| crystal | symmetry | case | theory | calculated E_gap [eV] | expt. |
|---|---|---|---|---|---|
| tetragonal perovskite NbKO3 | - | biaxial ε_∥ = +1%, (110) plane | r2SCAN meta-GGA | 2.0 | - |
| Be4Mg2Se3Te3 | No. 156 | - | GW (G0W0 from HSE06) | 2.5 | - |
| Er-Sc-Ga compound ErSc2Ga4 | No. 139 | - | GGA-PBEsol | 0.0 | - |
| Mo3WS8 | Imm2 | - | r2SCAN+D3(BJ) | 1.0 | - |
| Sc3Ga2Al3P8 | Cmm2 | +1.6% biaxial strain in the (001) plane | GGA-PBEsol | 0.9 | - |
| HfGe2Si3N8 | Cc | - | DD-r2SCANH | 5.3 | - |
| strontium lithium indium germanide SrLi2InGe | No. 107 | - | r2SCAN+rVV10 | 0.0 | - |
| perovskite TiCdO3 | No. 62 | uniaxial strain ∥ [001]: -0.8% | GGA-PBEsol | 2.2 | unstrained TiCdO3 (Pnma): band gap = 2.8 eV (powder, diffuse reflectance) |
| CaGa4O7 | C2/c | +1.5% uniaxial strain along [010] | DD-r2SCANH | 5.9 | - |
| C6Cl4O2 | No. 14 | at a pressure of 3 GPa | r2SCAN+rVV10 | 1.1 | - |
| CaAl2S4 | I422 | +1.6% uniaxial strain along [100], other dimensions held | GW (G0W0 from r2SCAN) | 5.5 | unstrained CaAl2S4 (Fddd): band gap = 4.63 eV (single crystal, 300 K, optical energy gap) |
| Mg2Cd2ZnS5 | Cm | - | HSE06 hybrid DFT | 3.2 | - |
| In2O2ClBr | No. 25 | - | HSE06+D3 | 3.5 | - |
| SiSb | No. 160 | - | HSE06 hybrid DFT | 0.5 | - |
| Al4Ga3In3P6As4 | No. 8 | - | GGA-PBEsol | 0.9 | - |
| Ga4TeS3 | C2/m | P1 order with 44% unlike pairs | HSE06+D3(BJ) | 1.9 | - |